α-AgGaO2 (space group R-3m), +4.5% shear strain between [11-20] and [0001] by r2SCAN meta-GGA => calculated E_g^dir 2.316 eV; vs observed: unstrained AgGaO2 (Pna21): band gap = 2.2 eV (powder)
Cs₃AuC₄N₄ (space group R3c) by GW (G0W0@r²SCAN) => calculated E_g^dir 6.343 eV
ordered Mg₀.₅Zn₀.₅Se (space group P4̄m2), ε_biax = +0.75% in the (001) plane by HSE06 hybrid DFT => calculated E_g^dir 2.861 eV
Cd3STe2 (space group Imm2), -3% biaxial strain in the (001) plane by DFT (PBEsol) => calculated E_g^dir 0.404 eV
InAl4P3As2 (space group Imm2) by DD-r²SCANH => calculated E_g^dir 2.596 eV
ordered In₀.₆Al₀.₄N (space group I4̄m2) by PBEsol+D3(BJ) => calculated E_g^dir 0.548 eV; vs observed: In0.6Al0.4N (alloy, P63mc): optical gap = 2.3 eV (film, 298 K, apparent gap, high residual carrier concentration, optical transmittance)
SiO₂ (space group C2), +0.75% [100] uniaxial strain by PBE0 => calculated E_g^dir 8.313 eV; vs observed: unstrained SiO2 (P42/mnm): optical gap = 8.75 eV (single crystal, 290 K, optical absorption threshold)
chalcopyrite MgSiP₂ by HSE06 hybrid DFT => calculated E_g^dir 2.013 eV; vs observed: band gap = 2.03 eV (chalcopyrite, 298 K, pseudodirect, E perpendicular to c, photoconductivity)
Rb₂TiCl₆ (space group P3̄m1) by r²SCAN+SOC => calculated E_g^dir 2.441 eV
PbSn₂Se₃ (space group Immm) by mBJ (remark: doubtful: the gap is so narrow that the bands may be crossed or inverted) => calculated E_g^dir 0.103 eV
ordered GaSbTe₂.₅Se₀.₅ (space group Cm), in the unit cell of Ga₂Al₂Te₅Se by HSE06+D3(BJ) => calculated E_g^dir 1.182 eV
Sr₃Ca₂Bi₂O₂ (space group P4̄m2) by HSE06 hybrid DFT => calculated E_g^dir 1.194 eV